- Zr3CrSe8 (space group P-3m1): rev-vdW-DF2 net spin moment 0.20 μ_B/atom
- MnAlGe (space group I4mm): SCAN+rVV10 V/N 12.6 Å^3/atom [expt.: MnAlGe (P4/nmm): volume 15.15 Å³/atom (diffraction)]